Computed values

We ran vdW-DF2 on CuLi₇ [Fmmm, orthorhombic] (cell parameters taken from Au₇Cu) and found that its density of states within about 0.2 eV of the Fermi level is 0.465 states/eV per atom.
We ran PBEsol on Ga₃Al₅Rh₈ [P1, triclinic] (ordering with P1 symmetry, 58% of pairs unlike) and found that its volume is 13.7 Å³/atom.
When RePt5 [P-62m] is calculated with PBEsol, the density of states within about 0.2 eV of the Fermi level is 1.226 states/eV per atom.
When Al₂NP [Pmn2₁, orthorhombic] is calculated with r2SCAN, the energy of formation is -0.92 eV/atom.
When Ni₄Pd₃Co [I4/mmm, tetragonal] is calculated with PBEsol, the volume is 12.1 Å³/atom.
When HgLi₂GeS₂Se₂ [Fmm2, orthorhombic] (under biaxial strain of +1% in the (001) plane) is calculated with LDA, the mean electron mass is 0.16 m_e.
In the lab, VSe (P63/mmc) shows a volume of 16.59 Å³/atom (diffraction). We ran PBEsol on VSe [P6₃/mmc, hexagonal] (remark: not the ground state) and found that its volume is 16.6 Å³/atom.
We ran r2SCAN on LaTaN2O [Fmmm] (-3% uniaxial strain along [100]) and found that its hole mass (harmonic mean over directions) is 0.317 m_e, its energy relative to the unstrained cell is 14.39 meV/atom and its uniaxial stress, positive in tension is -11.74 GPa.
When Zr₄HgC₂Bi [P-6m2, hexagonal] is calculated with LDA, the density of states within about 0.2 eV of the Fermi level is 0.514 states/eV per atom.
Experimentally, unstrained NiErSb (F-43m) has a volume of 20.55 Å³/atom (diffraction). When MgAgAs-type NiErSb (under biaxial strain of -1% in the (110) plane) is calculated with PBEsol, the volume is 20.1 Å³/atom.
We ran HSE06+D3(BJ) on C₅H₄N₂O₂ [P2₁/m, monoclinic] (3 GPa) and found that its theoretical smallest direct gap is 4.237 eV.
When Mo₂TiZrSi₂ [Pmn2₁, orthorhombic] (cell parameters taken from HfZrMo₂Si₂) is calculated with PBEsol, the bulk modulus is 164 GPa.
When In₃Cu₂Ti₃ [P-62m, hexagonal] ((0001) in-plane biaxial strain of +1.6%, no out-of-plane cell relaxation) is calculated with r2SCAN, the net moment is 0.13 μB/atom.
We ran MACE-MPA-0 (machine-learned potential) on PtSrO₃ [Imma, orthorhombic] and found that its shear modulus (Hill average) is 25.72 GPa, its Young's modulus (Hill average) is 72.64 GPa, its Poisson's ratio (Hill average) is 0.412, its longitudinal speed of sound in a polycrystal is 4.531 km/s, its transverse speed of sound in a polycrystal is 1.754 km/s and its elastic Debye temperature is 251.0 K.
When Ir8Li3CuGe4 [I4/mmm] is calculated with PET-OMAD-S (machine-learned potential), the energy of formation is -0.18 eV/atom.
When Sn₂PdCa [Cmcm, orthorhombic] is calculated with rev-vdW-DF2 (remark: doubtful: it includes the strain energy of another functional's geometry), the energy of formation is -0.62 eV/atom.